DFT results

CoIrP$_{2}$Tb (P3$_{2}$21) was studied in DFT-PBE, where its enthalpy of formation equals -0.95 eV per atom.

Experiment gives SZn (10-layer polytype, P63mc) a volume of 19.76 Å³/atom (diffraction). B1 SZn was studied in PET-OMAD-S (machine-learned potential), where its V/N equals 15.8 Å3/atom.

Within DFT (LDA), CuPt-ordered In$_{0.5}$Ga$_{0.5}$P (R3m) (under biaxial strain of +2% in the (0001) plane) is found to have a total energy per atom referenced to zero strain of 8.986 meV per atom and a mean biaxial stress (tension positive) of 3.085 GPa.

As$_{2}$BaMn$_{2}$O$_{10}$ (Fddd) was studied in PBE+U, where its net magnetization equals 0.40 Bohr magnetons per atom.

Ag$_{7}$InO$_{4}$ (P2/m) was studied in SevenNet-l3i5 (machine-learned potential) (remark: without LO-TO splitting), where its highest optical phonon frequency at Γ equals 493 cm-1.

Br$_{3}$KNa (R$\bar{3}$c) was studied in DFT-PBE, where its V/N equals 33.5 Å3/atom.

Within PBE+D3(BJ), AsHfI (P3m1) (under biaxial strain of +1% in the (0001) plane) is found to have a lowest zone-center optical phonon frequency (negative if imaginary) of 76.45 cm-1 and an average high-frequency dielectric constant of 11.91.

Measurements on CW (P-6m2) find a volume of 10.38 Å³/atom (diffraction). Within AM05, hexagonal CW (P$\bar{6}$m2) is found to have a V/N of 10.3 Å3/atom.

Experimentally, PtTe2 (P-3m1) has a formation enthalpy of -81 kJ/mol, or -0.28 eV/atom (powder, 298.15 K, calorimetry). 1T-PtTe$_{2}$ was studied in DFT (LDA) (remark: doubtful: it includes the strain energy of another functional's geometry), where its enthalpy of formation equals -0.40 eV per atom.

TaMo (Pm-3m) (+0.5% biaxial strain in the (111) plane) was studied in EAM (force field), where its lowest zone-center optical phonon frequency (negative if imaginary) equals 169.5 cm-1.

Within DFT-PBEsol, La$_{2}$O$_{9}$Sn$_{3}$Sr (P$\bar{3}$m1) (under 10 GPa pressure) is found to have a V/N of 13.3 Å3/atom.

ordered CdTe$_{0.25}$Se$_{0.75}$ (P$\bar{4}$3m) (at the lattice parameters of Hg$_{4}$TeSe$_{3}$) was studied in DFT-PBEsol (remark: without LO-TO splitting), where its highest optical phonon frequency at Γ equals 170 cm-1.